DFT (PBEsol) run on W2NbCN2 in Pm, no. 6 finished: V/N = 11.0 Å³ per atom
DFT (r2SCAN) run on B2 CsBr, at 3 GPa finished: V/N = 35.3 Å³ per atom
DFT (PBE) run on HfGeSiN4 in Pm, no. 6 finished: V/N = 13.4 Å³ per atom
r2SCAN+D4 run on La3Si2 in P4/mbm, at 4 GPa finished: V/N = 26.3 Å³ per atom
DFT-LDA run on HfS2 in P42/nmc finished: V/N = 19.3 Å³ per atom
PBEsol+U run on Cu2InGaO4 in P-3m1, no. 164, +2.4% uniaxial strain along [1-100] finished: V/N = 12.7 Å³ per atom
PBE+D3(BJ) run on AlB7N8 in Cmm2, no. 35, -1% uniaxial strain along [001] finished: V/N = 9.3 Å³ per atom
PET-OMAD-S+D3(BJ) (machine-learned potential) run on MgTe in Fm-3m, no. 225, -1% uniaxial strain along [111] finished: V/N = 24.4 Å³ per atom [experiment: unstrained MgTe (P63mc): volume 32.42 Å³/atom (diffraction)]
DFT (PBEsol) run on chalcopyrite CdGeP2 in I-42d, -1.5% uniaxial strain along [100] finished: V/N = 22.1 Å³ per atom [experiment: unstrained CdGeP2 (I-42d): volume 22.15 Å³/atom (diffraction)]
DFT (PBE) run on B2 CoGa finished: V/N = 12.0 Å³ per atom [experiment: volume 11.92 Å³/atom (diffraction)]
r2SCAN+rVV10 run on rock-salt PbS finished: V/N = 26.2 Å³ per atom [experiment: volume 26.15 Å³/atom (diffraction)]
DFT (PBE) run on Ni finished: V/N = 10.9 Å³ per atom [experiment: volume 10.94 Å³/atom (293 K, diffraction)]
DFT (PBEsol) run on CuAu-ordered CuInTe2 finished: V/N = 29.7 Å³ per atom [experiment: CuInTe2 (I-42d): volume 29.33 Å³/atom (diffraction)]
DFT-LDA run on ordered CaMg1.75Zn0.25 in Amm2, no. 38, -1% biaxial strain in the (001) plane finished: V/N = 24.6 Å³ per atom
PET-MAD-S 1.6 (machine-learned potential) run on ordered Hf0.375Ti0.625Si in Pm, no. 6, +1.5% biaxial strain in the (001) plane finished: V/N = 16.0 Å³ per atom
DFT (PBE) run on thortveitite-type Zn2V2O7 finished: V/N = 13.1 Å³ per atom [experiment: volume 12.71 Å³/atom (diffraction)]